formula, space group, case, measured, method, remark, result
MgPdCuO4, Imma, "neutral Cu vacancy (VCu), 28-atom simulation cell", -, r2SCAN+D3(BJ)-ATM, "doubtful: the moment doesn't fit the electron count, so bands are partly filled on this k-mesh", cell spin magnetic moment 1.5 μ_B; largest on-site spin moment 0.748 μ_B
Pt3Sn2, Pnma, -, -, PET-OMat-S (machine-learned potential), -, atomic volume 19.2 Å³ per atom
WCo5(10-10) slab, P-62m, 11.3 Å thick film, -, DFT-PBEsol, -, mean nearest-neighbour (NN) spacing 2.424 Å; extent of the slab's atomic coordinates along the surface normal 9.991 Å; shortest nearest-neighbor distance 2.371 Å
CrTaC2, P4/mmm, "(110) surface, 8.6 Å film", -, DFT-PBEsol, -, mean nearest-neighbour (NN) spacing 2.046 Å; extent of the slab's atomic coordinates along the surface normal 6.539 Å; shortest nearest-neighbor distance 1.916 Å
V3Cu2, I4/mmm, "Ni-on-Cu substitution (Ni_Cu), sublattice concentration 1/10", -, r2SCAN+rVV10, -, DOS within ~0.4 eV of EF 0.748 states/eV per atom
In3S4, P-1, -, -, r2SCAN+D3(BJ), -, DOS within ~0.4 eV of EF 0.184 states/eV per atom
TlCdInBr6, -, "slab model of the (11-20) surface, roughly 10 Å in thickness, outermost Br sites occupied by I", -, DFT-r2SCAN, -, ionization energy 6.82 eV
Ti3Co5B2, P4/mbm, "neutral Co-on-B antisite (CoB), 40-atom simulation cell", -, DFT-HSE06, -, DOS within ~0.4 eV of EF 0.260 states/eV per atom
CaPt2Ga2, P4/nmm, "neutral Pt-on-Ca antisite (PtCa), 30-atom simulation cell", -, rMS-RPBEl, -, DOS within ~0.4 eV of EF 0.383 states/eV per atom
Cs2K2OsO4(010) slab, C2/m, 9.6 Å thick film, -, AM05, -, conduction band minimum below the vacuum level 1.65 eV
HfCuGe2, P4/nmm, "(100) surface, 7.5 Å film", "bulk HfCuGe2 (P4/nmm): band gap = 0 eV (a metal, no gap)", HISS+SOC, -, computed VBM–CBM gap 0.00 eV
ScVO3(10-11) slab, R-3, 8.5 Å thick film, -, DFT (LDA), doubtful: it includes the strain energy of another functional's geometry, γ_surf 2.05 J/m^2